Calculated properties

mullite-type Bi2Al4O9 by G0W0 with spin-orbit coupling -> calculated bandgap energy 4.70 eV
PrPt4Tl [No. 139] by r2SCAN (remark: 4f levels left out) -> calculated bandgap energy 0.00 eV
CsGeBr3 [No. 36] by HSE06+D3 -> calculated bandgap energy 1.40 eV
wurtzite BeTe [P63mc] by HSE06 with spin-orbit coupling -> calculated bandgap energy 2.57 eV; vs experiment: BeTe (F-43m): band gap = 2.8 eV (indirect)
Na3SeF [No. 221] by HSE06 -> calculated bandgap energy 3.18 eV
La3NdSi4O5N6 [No. 198] by HSE06 (remark: 4f levels left out) -> calculated bandgap energy 4.77 eV
CsIn2SbTe2 [P-4m2] by r²SCAN+rVV10 -> calculated bandgap energy 0.74 eV
Y2SeS2 [C2/c] by HSE06 -> calculated bandgap energy 3.11 eV
K2Cu2TiS4 [No. 132] by HSE06 -> calculated bandgap energy 2.62 eV; vs experiment: band gap = 2.04 eV (optical absorption)
Au5RuSb5BrF36 [No. 2] by HSE06 -> calculated bandgap energy 1.60 eV
BiHf4Zr3O16 [No. 1] by HSE06 -> calculated bandgap energy 1.73 eV
BaZn(PO4)F [No. 14] by DD-RSH-CAM with spin-orbit coupling -> calculated bandgap energy 8.83 eV
HfI4 [No. 15] by r²SCAN+rVV10 -> calculated bandgap energy 2.31 eV
SrTa2O6 [No. 123] by r2SCAN -> calculated bandgap energy 2.66 eV; vs experiment: SrTa2O6 (phase not stated): band gap = 4.4 eV (powder)
BiMg4Al5Te10 [No. 1] by HSE06 -> calculated bandgap energy 2.55 eV
kyanite-type Al2GeO5 by an optimally tuned hybrid with spin-orbit coupling -> calculated bandgap energy 7.60 eV
Li7BiSe2 [No. 12] by HSE06 -> calculated bandgap energy 1.50 eV
BiTe2 [No. 166] by rev-vdW-DF2 -> calculated bandgap energy 0.00 eV
Zn3BN3 [P63/mmc] by HSE06 -> calculated bandgap energy 1.52 eV
ScAlO3 perovskite [Pnma] by HSE06 -> calculated bandgap energy 6.58 eV
monoclinic Sr2CaWO6 by DD-r²SCANH with spin-orbit coupling -> calculated bandgap energy 5.65 eV; vs experiment: band gap = 3.51 eV (double perovskite, powder, optical gap quoted from earlier work)
ScAl13As14 [No. 146] by HSE06 -> calculated bandgap energy 2.17 eV
NaInAl2Se4 [I422] by HSE06 -> calculated bandgap energy 2.23 eV
Co7Ni [No. 225] by r2SCAN -> calculated bandgap energy 0.00 eV
Ca2MgTeO6 [No. 146] by HSE06 -> calculated bandgap energy 5.35 eV
(H3O)2(NO2)(NO3)3 [P1] by r²SCAN+rVV10 -> calculated bandgap energy 3.63 eV
Ni2V2O7 [No. 12] by HSE06 -> calculated bandgap energy 3.18 eV
HgBeF4 [No. 141] by DD-RSH-CAM with spin-orbit coupling -> calculated bandgap energy 8.53 eV
Tl8Ge5O14 [No. 167] by HSE06 -> calculated bandgap energy 3.01 eV
La4Gd12Al16O47 [No. 6] by HSE06 -> calculated bandgap energy 2.94 eV
Sr4Ga6O12(O2) [No. 160] by HSE06 -> calculated bandgap energy 4.10 eV
double perovskite Ba2YBiO6 [Fm-3m] by r2SCAN -> calculated bandgap energy 2.82 eV